Computed values

LAK gives AlTi$_3$C (No. 221) an average volume per atom of 14.9 Å³ per atom.

PET-OMat-S (machine-learned potential) predicts that palladium has an average volume per atom of 15.3 Å³ per atom. Measurements on it find a volume of 14.75 Å³/atom (diffraction).

PBE predicts that TaSiC$_2$ (No. 115) has an average volume per atom of 12.5 Å³ per atom.

r2SCAN gives hexagonal lithium phosphide (No. 194) (+2% (11$\bar{2}$0) biaxial strain) an electron effective mass of 0.32 mₑ.

MACE-MPA-0 (machine-learned potential) predicts that ZrSiC$_2$ (No. 160) has an average volume per atom of 13.4 Å³ per atom.

r²SCAN+SOC gives magnesium telluride (No. 216) an average volume per atom of 33.7 Å³ per atom. In the lab, MgTe (P63mc) shows a volume of 32.42 Å³/atom (diffraction).

PBEsol gives ZnHgSe$_2$ (No. 156) a bulk modulus B of 56 GPa.

r2SCAN predicts that NaTl-type LiZn (Fd-3m) has a resistivity ρ at 300 K of 7.3 micro-ohm cm.